Relaxed structures from a DFT study of interstitial Ru in MgF2 (P42/mnm)

They can include metastable forms and reference structures, such as a clean host or a free molecule. Learned potentials proposed many of the starting structures, and made any amorphous part.

A periodic cell (F52Mg26Ru, charge -2, net moment 2 μB), relaxed in DD-RSH-CAM with forces of up to 0.32 eV/Å left:
79
Lattice="9.2388 0 -3.0447 0 4.6194 -9.1341 4.6194 9.2388 0" pbc="T T T"
Mg 6.916 6.993 -10.683
F 10.154 8.456 -10.669
Mg 11.553 11.653 -10.663
F 8.322 5.605 -10.643
F 10.3 13.17 -10.6
F 8.106 9.836 -10.464
Mg 9.232 4.736 -9.158
F 3.231 7.864 -9.172
F 10.484 10.784 -9.228
F 7.81 3.321 -9.131
Mg 4.618 4.697 -9.143
F 5.987 6.117 -9.132
F 10.624 6.167 -9.144
F 7.883 7.77 -9.086
Mg 9.252 9.21 -9.091
Mg 4.611 9.292 -9.146
F 6.045 10.652 -9.078
F 7.889 12.459 -9.09
F 1.403 6.075 -9.044
F 12.644 10.2 -7.953
F 5.496 8.368 -7.651
F 3.708 10.217 -7.666
Mg 11.432 11.625 -7.662
F 0.907 3.798 -7.602
F 5.452 3.776 -7.639
F 3.692 5.582 -7.611
F 8.338 5.594 -7.598
Mg 2.286 7.026 -7.646
Mg 6.903 6.965 -7.633
F 10.194 8.404 -7.577
F 8.349 10.158 -7.602
Mg 6.926 11.603 -7.608
F 6.037 5.988 -6.176
F 3.152 7.906 -6.178
F 6.034 10.661 -6.195
Ru 9.348 1.978 -6.097
F 3.215 3.245 -6.095
F 7.58 3.413 -6.098
Mg 4.578 4.657 -6.105
Mg 9.325 4.732 -6.091
F 10.702 6.152 -6.098
F 7.832 7.88 -6.145
Mg 4.562 9.342 -6.137
Mg 9.249 9.293 -6.077
F 10.59 10.721 -6.11
F 5.305 8.082 -4.897
F 0.998 3.974 -4.675
F 8.312 5.628 -4.655
Mg 6.901 6.939 -4.688
F 5.471 3.807 -4.569
F 3.732 5.603 -4.596
Mg 2.387 7.037 -4.584
Mg 11.638 7.03 -4.569
F 10.137 8.355 -4.572
F 8.425 10.224 -4.607
Mg 2.295 2.298 -4.518
Mg 6.792 2.363 -4.513
F 10.146 3.983 -4.43
F 8.052 0.96 -4.265
F 7.151 8.402 -3.436
Mg 9.242 0.088 -3.071
F 7.752 3.341 -3.066
F 6.063 6.107 -3.07
F 10.818 6.067 -3.065
Mg 5.274 8.818 -3.107
F 5.87 1.523 -2.981
F 3.309 3.315 -3.022
Mg 4.638 4.692 -3.041
Mg 9.185 4.913 -2.987
F 3.375 7.824 -3.044
F 12.498 7.891 -3.022
Mg 9.093 9.097 -3.02
F 8.682 7.091 -2.535
Mg 2.26 2.331 -1.569
F 3.665 0.848 -1.499
F 5.552 3.812 -1.505
F 3.779 5.609 -1.536
Mg 7.075 6.851 -1.468
F 5.588 8.165 -1.325

A periodic cell (F52Mg26Ru, charge -3, net moment 1 μB), relaxed in DD-RSH-CAM with forces of up to 0.14 eV/Å left:
79
Lattice="9.2388 0 -3.0447 0 4.6194 -9.1341 4.6194 9.2388 0" pbc="T T T"
F 8.31 5.601 -10.668
Mg 6.913 6.991 -10.676
F 10.186 8.529 -10.664
Mg 11.56 11.663 -10.661
F 10.254 13.154 -10.631
F 8.075 9.784 -10.434
Mg 9.266 4.766 -9.187
F 10.555 6.327 -9.219
F 3.264 7.854 -9.163
F 10.48 10.802 -9.227
F 12.435 12.571 -9.168
Mg 4.606 4.685 -9.149
F 5.992 6.097 -9.131
F 7.894 7.735 -9.074
Mg 9.264 9.203 -9.081
Mg 4.616 9.28 -9.137
F 6.039 10.639 -9.069
F 7.89 12.436 -9.112
F 1.393 6.1 -9.018
F 12.609 10.157 -7.975
F 5.472 3.781 -7.667
Mg 2.3 7.073 -7.661
F 3.71 10.198 -7.664
F 0.92 3.816 -7.644
F 8.366 5.533 -7.604
F 3.69 5.575 -7.614
Mg 6.932 6.915 -7.624
F 5.519 8.351 -7.648
F 10.182 8.403 -7.559
F 8.317 10.126 -7.617
Mg 6.926 11.6 -7.611
Mg 11.49 11.632 -7.645
F 3.268 3.207 -6.168
F 6.035 5.971 -6.169
F 3.205 7.883 -6.174
F 5.997 10.678 -6.213
Mg 4.577 4.628 -6.111
Mg 9.517 4.581 -6.144
F 10.738 6.162 -6.071
F 7.835 7.853 -6.144
Mg 4.57 9.334 -6.124
Mg 9.199 9.305 -6.064
F 10.533 10.692 -6.119
Ru 9.241 1.99 -5.962
F 7.439 3.338 -6.015
F 1.352 4.288 -4.888
F 5.378 8.115 -4.877
F 8.348 5.578 -4.694
Mg 6.938 6.892 -4.683
F 3.755 5.626 -4.607
Mg 2.374 7.026 -4.591
Mg 11.655 7.069 -4.572
F 10.11 8.374 -4.553
F 8.359 10.225 -4.6
Mg 6.712 2.342 -4.497
Mg 2.036 2.424 -4.478
F 5.413 3.789 -4.54
F 10.241 4.013 -4.28
F 7.923 0.9 -4.242
F 7.201 8.353 -3.412
Mg 9.248 0.109 -3.126
F 7.722 3.306 -3.062
F 6.082 6.066 -3.08
F 10.848 6.125 -3.067
F 3.383 7.822 -3.058
Mg 5.366 8.911 -3.1
F 3.288 3.325 -2.975
Mg 4.609 4.691 -3.034
Mg 9.196 4.973 -2.985
F 12.527 7.894 -3.013
Mg 9.062 9.157 -3.033
F 5.813 1.53 -2.947
F 8.677 6.97 -2.539
Mg 2.176 2.346 -1.593
F 3.644 0.85 -1.483
F 5.552 3.811 -1.496
F 3.794 5.621 -1.525
Mg 7.07 6.808 -1.472
F 5.597 8.118 -1.345

A periodic cell (F52Mg26Ru), relaxed in DD-RSH-CAM with forces of up to 0.30 eV/Å left:
79
Lattice="9.2388 0 -3.0447 0 4.6194 -9.1341 4.6194 9.2388 0" pbc="T T T"
F 8.347 5.469 -10.709
Mg 6.988 6.957 -10.675
F 8.307 10.105 -10.677
F 10.195 8.382 -10.639
Mg 11.514 11.53 -10.641
F 10.155 13.017 -10.606
Mg 9.269 4.637 -9.159
F 10.684 6.024 -9.171
F 1.193 6.326 -9.194
F 3.233 7.853 -9.169
F 12.475 12.46 -9.155
Ru 2.316 4.625 -9.141
F 6.135 6.07 -9.15
F 7.869 7.84 -9.145
Mg 4.632 9.243 -9.136
Mg 9.252 9.25 -9.142
F 6.029 10.633 -9.102
F 10.645 10.669 -9.11
F 8.07 12.159 -9.078
Mg 4.832 4.703 -8.999
F 1.011 3.731 -7.638
F 8.366 5.543 -7.647
Mg 11.531 6.928 -7.638
Mg 2.418 6.957 -7.6
Mg 6.974 6.964 -7.584
F 10.129 8.32 -7.628
F 5.553 8.356 -7.611
F 3.721 10.148 -7.619
F 8.348 10.065 -7.564
F 12.973 10.168 -7.647
Mg 7.004 11.445 -7.57
Mg 11.585 11.55 -7.606
F 5.608 3.736 -7.539
F 4.113 5.84 -7.392
F 12.318 7.875 -6.151
F 3.256 3.209 -6.082
F 7.846 3.221 -6.085
Mg 9.219 4.65 -6.111
F 10.631 6.021 -6.118
F 7.871 7.846 -6.064
F 3.195 7.904 -6.06
Mg 4.63 9.242 -6.104
Mg 9.283 9.217 -6.071
F 6.04 10.646 -6.08
F 10.656 10.646 -6.096
Mg 4.693 4.656 -6.02
F 6.185 5.991 -6.03
Mg 2.322 2.314 -4.568
Mg 6.917 2.317 -4.575
F 0.913 3.723 -4.59
F 10.155 3.802 -4.618
F 8.374 5.547 -4.553
Mg 11.528 6.903 -4.598
F 5.528 8.328 -4.602
F 12.894 10.13 -4.642
F 5.528 3.699 -4.535
F 3.735 5.538 -4.535
Mg 6.971 6.939 -4.543
F 10.136 8.324 -4.534
F 8.351 10.143 -4.548
Mg 13.671 9.165 -3.181
F 1.387 1.419 -3.055
F 3.223 3.221 -3.057
F 7.858 3.198 -3.071
F 6.068 5.963 -3.077
Mg 4.57 9.211 -3.117
F 6.027 1.407 -3.026
Mg 4.633 4.625 -3.033
Mg 9.251 4.616 -3.04
F 10.633 6.027 -3.036
F 7.818 7.842 -3.011
F 12.367 7.797 -3.032
Mg 9.232 9.231 -3.022
F 5.15 8.028 -1.744
Mg 2.259 2.421 -1.567
F 3.632 0.896 -1.498
F 5.542 3.719 -1.518
F 3.709 5.511 -1.526
Mg 6.845 6.91 -1.537

A periodic cell (F52Mg26Ru, charge -3, net moment 1 μB), relaxed in HSE06 with forces of up to 0.11 eV/Å left:
79
Lattice="9.2388 0 -3.0447 0 4.6194 -9.1341 4.6194 9.2388 0" pbc="T T T"
F 8.291 5.59 -10.676
Mg 6.924 7.005 -10.678
F 10.197 8.532 -10.677
Mg 11.549 11.653 -10.658
F 10.275 13.181 -10.638
F 8.033 9.757 -10.434
Mg 4.593 4.704 -9.152
Mg 9.268 4.759 -9.182
F 10.527 6.33 -9.21
F 3.281 7.839 -9.177
F 10.463 10.809 -9.22
F 12.465 12.558 -9.158
F 5.976 6.114 -9.134
F 7.93 7.714 -9.068
Mg 9.27 9.201 -9.082
Mg 4.604 9.285 -9.134
F 6.016 10.654 -9.065
F 7.902 12.444 -9.121
F 1.373 6.091 -9.035
F 12.585 10.1 -7.915
F 5.485 3.792 -7.677
Mg 2.297 7.065 -7.672
F 0.94 3.822 -7.64
F 8.361 5.521 -7.592
F 3.667 5.575 -7.605
Mg 6.935 6.914 -7.612
F 5.534 8.351 -7.641
F 8.299 10.135 -7.627
F 3.689 10.192 -7.64
Mg 6.928 11.611 -7.607
Mg 11.502 11.643 -7.643
F 10.196 8.421 -7.541
F 3.286 3.198 -6.154
F 6.043 5.96 -6.159
F 3.206 7.882 -6.183
F 6 10.666 -6.202
Mg 4.584 4.628 -6.104
Mg 9.512 4.554 -6.14
F 10.716 6.167 -6.069
F 7.846 7.871 -6.133
Mg 4.575 9.329 -6.107
Mg 9.192 9.332 -6.061
F 10.53 10.739 -6.128
Ru 9.235 1.978 -6.007
F 7.488 3.429 -6.042
F 1.358 4.26 -4.859
F 5.365 8.072 -4.877
F 8.36 5.57 -4.707
Mg 6.957 6.898 -4.657
F 3.749 5.625 -4.603
Mg 2.374 7.034 -4.586
Mg 11.653 7.089 -4.572
F 10.107 8.387 -4.553
F 8.338 10.278 -4.597
Mg 6.765 2.341 -4.516
Mg 2.036 2.383 -4.475
F 5.446 3.785 -4.537
F 10.274 4.006 -4.297
F 12.471 10.022 -4.279
F 7.217 8.406 -3.394
Mg 9.232 0.108 -3.135
F 7.788 3.298 -3.08
F 6.082 6.055 -3.076
F 10.855 6.096 -3.075
F 3.387 7.853 -3.061
Mg 5.335 8.918 -3.109
F 5.795 1.551 -2.952
F 3.275 3.298 -2.988
Mg 4.601 4.684 -3.036
Mg 9.185 4.953 -2.991
F 12.555 7.862 -2.987
Mg 9.077 9.195 -3.034
F 8.691 6.963 -2.55
Mg 2.148 2.333 -1.604
F 3.601 0.868 -1.49
F 5.568 3.818 -1.498
F 3.786 5.632 -1.531
Mg 7.06 6.816 -1.479
F 5.59 8.137 -1.342
